First-principles data

Task: estimate the r²SCAN result for NbAgCo3Ni (R3m, rhombohedral) ((0001) in-plane biaxial strain of +1.5%).
Answer: lowest optical phonon at the zone centre (negative if imaginary) 115.8 cm⁻¹

Task: estimate the LDA result for Ga2Al3N5 (Imm2, orthorhombic).
Answer: mean electron effective mass 0.27 m_e

Task: estimate the r2SCAN+D3(BJ) result for LuGeNO2 (Imma, orthorhombic).
Answer: calculated smallest direct gap 1.958 eV

Task: estimate the r2SCAN+rVV10 result for SnPb2O4 (P1, triclinic) ((001) in-plane biaxial strain of +4.5%).
Answer: lattice constant a 5.290 Å, lattice constant b 6.106 Å, lattice constant c 8.037 Å, density 7.694 g/cm³, mean distance to the nearest neighbour 2.117 Å and shortest distance from Pb to its first shell of neighbours 2.130 Å

Q: What does HISS give for GaSnSe (C2/m, monoclinic)?
A: The calculated band gap is 0.00 eV.

Q: What does r²SCAN give for NiPdIn4 (P4/mmm, tetragonal)?
A: The volume is 20.7 Å³/atom.

Q: What does PBEsol give for KNa4I5 (R-3m)?
A: The elastic Debye temperature is 153.8 K.

Task: estimate the r²SCAN result for AlAsO4 (Cmmm).
Answer: calculated smallest direct gap 2.243 eV

Q: What does r²SCAN give for HfRuCuSi2 (I-4m2, tetragonal) ((001) in-plane biaxial strain of +2.25%)?
A: The strain normal to the (001) plane is -2.159 %.

Q: What does r²SCAN give for Ni2In3Sn (Fmm2, orthorhombic)?
A: The density is 8.708 g/cm³, the mean distance to the nearest neighbour is 2.719 Å, the mean distance from In to its 15 nearest neighbours is 3.166 Å and the mean distance from Sn to its 15 nearest neighbours is 3.165 Å.

In experiments on unstrained SnO2 (rutile, P42/mnm), the band gap is 3.8 eV (powder, UV-vis-NIR diffuse reflectance).
Task: estimate the SCAN result for tetragonal rutile stannic oxide ((100) in-plane biaxial strain of +0.75%).
Answer: calculated band gap 1.59 eV

Q: What does HSE03 give for Al2BAs3 (Imm2) (-0.5% biaxial strain in the (100) plane)?
A: The volume is 19.4 Å³/atom.

Q: What does SevenNet-0 (machine-learned potential) give for MgZrPd2 (Fm-3m, cubic)?
A: The volume is 17.8 Å³/atom.

Q: What does HSE12 give for HfTaAl2 (P4/mmm, tetragonal)?
A: The density of states within about 0.2 eV of the Fermi level is 0.374 states/eV per atom.

Task: estimate the revTPSS result for Ti2TaNb3 (Cmmm, orthorhombic) (lattice fixed to that of Ti2TaMo3).
Answer: calculated band gap 0.00 eV

Task: estimate the PET-OMat-S (machine-learned potential) result for RhPt2 (Immm, orthorhombic).
Answer: lowest optical phonon at the zone centre (negative if imaginary) 96.21 cm⁻¹